First-principles data

1. NiFeCu2Co6 in #38: GAM net magnetic moment μ 1.37 μB per atom
2. Ge2H4O2SSe in #7: rVV10 directional harmonic mean hole mass ⟨1/m_h*⟩⁻¹ 1.032 m_0
3. cubic CaVO3 in Pm-3m: r²SCAN+SOC density of states within about 0.2 eV of the Fermi energy 0.297 states/eV per atom, maximum local spin moment 0.978 Bohr magnetons, maximum absolute site-resolved orbital moment m_orb 0.022 Bohr magnetons
4. S2As2O9 in #14, at a pressure of 0.5 GPa: rVV10 lowest Γ-point phonon frequency excluding acoustic modes (imaginary reported as negative) 28.88 1/cm
5. SnS in P-6m2: GGA-PBEsol density of states within about 0.2 eV of the Fermi energy 0.270 states/eV per atom, mean carrier speed at the Fermi energy 7.048 10⁵ m/s, Hill-averaged shear modulus G_H 15.43 GPa, E_VRH 42.17 GPa, C11 53.18 GPa, C12 38.57 GPa; vs experimental value: SnS (Pnma): shear modulus 23.11 GPa (polycrystal, 97% dense, ultrasonic speeds), Young's modulus 39.6 GPa (ultrasonic pulse echo)
6. Pd2As in Cmc21, -3.6% biaxial strain in the (001) plane: r2SCAN meta-GGA a-axis lattice constant 3.281 angstrom, unit-cell parameter b 16.27 angstrom, c-axis lattice parameter 6.871 angstrom, ρ_calc 10.42 g cm⁻³, ⟨d_NN⟩ 2.545 angstrom, shortest As nearest-neighbour distance 2.535 angstrom; vs experimental value: Pd2As (Cmc21): a = 3.245, b = 16.844, c = 6.576 Å (diffraction, on the paper's own axes); unstrained Pd2As (α): density 10.54 g/cm³ (X-ray density)
7. Pb2La4O in #139: r2SCAN meta-GGA density of states within about 0.2 eV of the Fermi energy 1.172 states/eV per atom
8. V2Sn2S3Se5 in P3m1, spins alternating (10-10) planes: DFT-LDA (remark: doubtful: it includes the strain energy of another functional's geometry) ΔE with respect to the FM-initialized state 69.33 meV per V atom
9. Pd5SrGe2 in #71, +3.6% (001) biaxial strain: r2SCAN meta-GGA density of states within about 0.2 eV of the Fermi energy 0.425 states/eV per atom, energy relative to the unstrained structure 23.96 meV per atom, mean in-plane stress (negative in compression) 5.794 GPa
10. SiP2O6F2 in P-3: SevenNet-0+D3(BJ) (machine-learned potential) lowest Γ-point phonon frequency excluding acoustic modes (imaginary reported as negative) 138.0 1/cm
11. Mn2AlB2 MAB phase in Cmmm, +2.4% biaxial strain in the (100) plane: optPBE-vdW cell volume per atom 9.4 Å3/atom; vs experimental value: unstrained Mn2AlB2 (Cmmm): volume 9.35 Å³/atom (diffraction)
12. Ag3NO4 in #215: optPBE-vdW ν_H 0.456, longitudinal wave velocity of the polycrystalline aggregate 3.870 km s⁻¹, v_t (polycrystal) 1.099 km s⁻¹, Θ_D (elastic) 156.3 K
13. Pd4Co in #87, non-spin-polarized: r2SCAN meta-GGA (remark: doubtful: it includes the strain energy of another functional's geometry) total energy with respect to the ferromagnetically initialised solution 1155 meV per Co atom
14. AlZnCoBa in #160, +3% (11-20) biaxial strain: GGA-PBEsol theoretical band gap E_g 0.00 eV
15. NaBiTi2O6 in R3, -2.4% biaxial strain in the (0001) plane: PET-OMAD-S (machine-learned potential) cell volume per atom 11.3 Å3/atom
16. ordered ZnS0.75Te0.25 in #6: GGA-PBEsol ρ_calc 4.748 g cm⁻³, ⟨d_NN⟩ 2.353 angstrom, a-axis lattice constant 6.413 angstrom, unit-cell parameter b 3.910 angstrom, c-axis lattice parameter 6.770 angstrom, ∠(a, c) of the conventional cell 90.10 °